## Zr2Rh3Pt3 (space group Pmmm)
r2SCAN results
V/N: 15.7 Å³ per atom

## manganese iron chromium oxide (MnFeCrO4) (space group P4_122)
r2SCAN+U results
V/N: 10.9 Å³ per atom

## lithium manganese uranium sulfide (Li3Mn2US6) (space group C2/m)
r2SCAN results
V/N: 18.1 Å³ per atom

## Nb6Mo5Si (space group Immm)
r2SCAN results
V/N: 16.5 Å³ per atom

## uranium nickel antimonide (U3Ni3Sb4) (space group I-43d)
r2SCAN results
V/N: 21.0 Å³ per atom

## Li2AgSn (space group F-43m)
r2SCAN results
V/N: 17.5 Å³ per atom
experimental value: volume 17.58 Å³/atom (diffraction)

## yttrium scandium antimonide (Y5ScSb6) (space group C2/m)
r2SCAN+rVV10 results
V/N: 28.8 Å³ per atom

## calcium copper germanide (CaCu2Ge2) (space group P4/nmm)
r2SCAN results
V/N: 17.2 Å³ per atom

## Ni4As3Se5 (space group R3)
r2SCAN results
V/N: 17.0 Å³ per atom

## ZrAsP (space group Pnma)
r2SCAN results
V/N: 18.1 Å³ per atom

## CsCd4P3 (space group P4/mmm)
r2SCAN+rVV10 results
V/N: 25.6 Å³ per atom

## Nb2MnRu (space group Fm-3m)
r2SCAN results
V/N: 15.2 Å³ per atom

## cesium gold chloride (Cs4Au2Cl) (space group Fdd2)
r2SCAN results
V/N: 53.5 Å³ per atom

## lanthanum cobalt zinc germanide (La2Co3ZnGe4) (space group P-4m2)
r2SCAN results
V/N: 17.7 Å³ per atom

## C7H5ClO2Ru (space group P2_1/c)
r2SCAN+rVV10 results
V/N: 12.3 Å³ per atom

## C6H8ClN3O2 (space group P2_1/c)
r2SCAN+rVV10 results
V/N: 9.5 Å³ per atom
experimental value: volume 10.38 Å³/atom (298 K, diffraction)

## BiTiS3 (space group Pnma)
r2SCAN+rVV10 results
V/N: 21.4 Å³ per atom

## nickel cobalt selenide (NiCo5Se8) (space group F-43m)
r2SCAN results
V/N: 17.3 Å³ per atom

## Cs2AsF6Cl (space group R-3m)
r2SCAN results
V/N: 22.9 Å³ per atom

## Fe2Ni9Au intermetallic (space group P4/mmm)
r2SCAN results
V/N: 11.3 Å³ per atom

## YMn2Al5 intermetallic (space group I4/mmm)
r2SCAN results
V/N: 16.6 Å³ per atom

## potassium beryllium vanadium telluride (KBeVTe3) (space group P2_1/m)
r2SCAN+rVV10 results
V/N: 28.3 Å³ per atom

## LaScPt2Al intermetallic (space group I-4m2)
r2SCAN results
V/N: 21.2 Å³ per atom

## AgCs2ClF8 (space group Immm)
r2SCAN results
V/N: 18.3 Å³ per atom

## MgAl2 intermetallic (space group I4_1/amd)
r2SCAN results
V/N: 17.8 Å³ per atom

## NiAuBi3 intermetallic (space group C2/m)
r2SCAN results
V/N: 24.4 Å³ per atom

## YNi2GeP (space group I4mm)
r2SCAN results
V/N: 14.9 Å³ per atom

## Au4Ga2Bi3 intermetallic (space group C2/m)
r2SCAN results
V/N: 22.6 Å³ per atom

## ZrFe2BC (space group Cmcm)
r2SCAN results
V/N: 11.0 Å³ per atom

## CeIr3 (space group R-3m)
r2SCAN results
V/N: 17.8 Å³ per atom
experimental value: volume 17.65 Å³/atom (diffraction)

## zirconium tantalum gallium carbide (Zr4Ta2Ga3C3) (space group C2/c)
r2SCAN results
V/N: 15.8 Å³ per atom

## La2Ir2Al intermetallic (space group C2/c)
r2SCAN results
V/N: 22.4 Å³ per atom